With PBEsol, we obtain for tetragonal Al2CoRu (space group P4/mmm, tetragonal) (+3% uniaxial strain parallel to [001]) a unit-cell parameter a of 2.887 Å, a c lattice constant of 5.967 Å, a density of 7.145 g cm⁻³, a mean NN distance of 2.512 Å, a distance from ruthenium to the closest atom in its first coordination shell of 2.562 Å and a longest Ru–neighbour distance in the first coordination sphere of 2.562 Å.

Calculations on a 2D slab of tantalum disulphide with PBE yield a unit-cell parameter a of 3.341 Å, a mean NN distance of 2.484 Å and a thickness t measured between outermost atomic centres of 3.130 Å.

In experiments on SiC (phase not stated) at ambient pressure, the density is 3.2 g/cm³ (fiber). With rev-vdW-DF2, we obtain for SiC (space group P63/mmc) (at 2 GPa) a unit-cell parameter a of 3.089 Å, a c lattice constant of 6.654 Å, a density of 2.422 g cm⁻³, a mean NN distance of 1.783 Å, a distance from silicon to the closest atom in its first coordination shell of 1.783 Å and a longest Si–neighbour distance in the first coordination sphere of 1.783 Å.

With r²SCAN, we obtain for monoclinic N3NbTaTi (space group C2, monoclinic) a unit-cell parameter a of 5.311 Å, a cell length b of 9.343 Å, a c lattice constant of 3.059 Å, a density of 9.731 g cm⁻³ and a mean NN distance of 2.139 Å.

As measured, GeIr (Pnma) has a = 5.6, b = 3.494, c = 6.287 Å (295 K, powder X-ray diffraction, on the paper's own axes). Calculations on orthorhombic GeIr (space group Pnma, orthorhombic) (biaxially strained by -0.5% in the (001) plane) with r²SCAN yield a unit-cell parameter a of 5.542 Å, a cell length b of 3.577 Å, a c lattice constant of 6.303 Å, a density of 14.08 g cm⁻³, a mean NN distance of 2.483 Å and a distance from iridium to the closest atom in its first coordination shell of 2.483 Å.

Calculations on Al4As3Sb (space group R3m) with PBE yield a unit-cell parameter a of 4.141 Å, a c lattice constant of 40.64 Å, a density of 3.751 g cm⁻³, a mean NN distance of 2.505 Å, a distance from arsenic to the closest atom in its first coordination shell of 2.482 Å and a longest As–neighbour distance in the first coordination sphere of 2.518 Å.

Calculations on a sheet of Sb4S3SeTe2 (-2.4% uniaxial strain in its plane, at right angles to a shortest lattice vector) with PBEsol yield a unit-cell parameter a of 4.042 Å, a cell length b of 6.774 Å, a mean NN distance of 2.753 Å, a thickness t measured between outermost atomic centres of 6.998 Å, a distance from sulfur to the closest atom in its first coordination shell of 2.637 Å and a longest S–neighbour distance in the first coordination sphere of 3.011 Å.

Measurements on CInLa3 (Pm-3m) find a = 5.2 Å (powder X-ray diffraction). With PBEsol, we obtain for antiperovskite CInLa3 a unit-cell parameter a of 5.165 Å, a density of 6.549 g cm⁻³ and a mean NN distance of 2.797 Å.